compound	symmetry	case	functional	remark	result	experiment
CuIrBa2O6	I4/m	-	hybrid DFT (HSE06)	doubtful	maximum local spin moment 1.538 Bohr magnetons	-
Ga3MnSr	Pm-3m	-	hybrid DFT (HSE06)	-	maximum local spin moment 3.217 Bohr magnetons	-
BiFe2NaO6	R3	alternating spin-up and spin-down (0001) planes	DFT-LDA	-	maximum local spin moment 3.429 Bohr magnetons	-
TiMnSc2O6	R3	-	r²SCANh	-	maximum local spin moment 4.504 Bohr magnetons	-
oxygen	R-3m	1.5 GPa	DFT-LDA	-	maximum local spin moment 0.613 Bohr magnetons	-
CoFeF6	R-3	-	DFT (r2SCAN)	-	maximum local spin moment 4.080 Bohr magnetons	-
PtCoBr6	C2/m	alternating spin-up and spin-down (110) planes	DFT (r2SCAN)	-	maximum local spin moment 2.566 Bohr magnetons	-
ZnMnLa2As2S2	P-4m2	(100) in-plane biaxial strain of -0.5%	PBEsol+SOC	-	maximum local spin moment 3.669 Bohr magnetons; maximum magnitude of the site-projected orbital moment 0.029 Bohr magnetons	-
Ga4Ti2Er	I4/mmm	(001) in-plane biaxial strain of +0.5%	DFT (PBEsol)	-	maximum local spin moment 2.540 Bohr magnetons	-
americium(III) bromide	P6_3/m	-	DFT (r2SCAN)	-	maximum local spin moment 6.040 Bohr magnetons	-
PdMnSeS3	Cm	[010] axis strained by +1.6%, remaining dimensions unchanged	hybrid DFT (HSE06)	-	maximum local spin moment 3.588 Bohr magnetons	-
ZnCoSr3O6	R-3c	ferromagnetic order	hybrid DFT (HSE06)	-	maximum local spin moment 1.050 Bohr magnetons	-
VW3Se8	P-6m2	-	r²SCAN+D3(BJ)	-	maximum local spin moment 1.072 Bohr magnetons	-
FeMgCl6	R-3	-	BLYP	-	maximum local spin moment 3.262 Bohr magnetons	-
In3Np	Pm-3m	-	DFT (r2SCAN)	-	maximum local spin moment 3.898 Bohr magnetons	ordered moment = 1.5 μB (for Np, 4 K, Mössbauer spectroscopy)
Ni2NpSi2	I4/mmm	(110) in-plane biaxial strain of +0.75%	PBEsol+SOC	-	maximum local spin moment 3.000 Bohr magnetons; maximum magnitude of the site-projected orbital moment 3.178 Bohr magnetons	-
V2ErRb3O8	P-3m1	+2.4% (11-20) biaxial strain, out-of-plane dimension fixed	DFT (PBEsol)	not the ground state	maximum local spin moment 2.877 Bohr magnetons; energy difference ΔE with respect to the unstrained lattice 5.575 meV per atom; avg. in-plane stress (+ = tension) 2.275 GPa	-
CrKF2Cl2	P4/mmm	with the lattice vectors of KTiF2Cl2	DFT (PBEsol)	-	maximum local spin moment 2.384 Bohr magnetons	-
C12H24MnN6O2S4	P2_1/c	4 GPa	optB88-vdW+U	-	maximum local spin moment 4.540 Bohr magnetons	-
CsRb2MnO4	I-42m	-	DFT (r2SCAN)	-	maximum local spin moment 1.565 Bohr magnetons	-
MnCs2F5	P4/mmm	+1.5% (001) biaxial strain, out-of-plane dimension fixed	DFT (PBEsol)	not the ground state	maximum local spin moment 3.645 Bohr magnetons; MAE (positive for easy axis) 0.130 meV per atom; magneto-crystalline anisotropy energy (MAE) per volume (positive values favour an easy axis) 0.958 MJ/m³; orbital magnetic moment of the most magnetic element -0.033 Bohr magnetons; energy difference ΔE with respect to the unstrained lattice 0.347 meV per atom; avg. in-plane stress (+ = tension) 0.604 GPa	-
defect chalcopyrite manganese selenogallate	-	up-up-down-down magnetic structure	SOGGA	-	maximum local spin moment 4.159 Bohr magnetons; energy relative to the solution from a ferromagnetic initial guess -7.071 meV per Mn atom	MnGa2Se4 (I-4): ordered moment = 4.8 μB (for Mn, neutron powder diffraction at 4.2 and 3 K)
Ti2Br5Cl	Amm2	with the lattice vectors of Zr2Br5Cl	HISS	-	maximum local spin moment 0.888 Bohr magnetons	-
AlPtV	P6_3/mmc	ferromagnetic order	DFT (PBEsol)	doubtful	maximum local spin moment 0.134 Bohr magnetons	-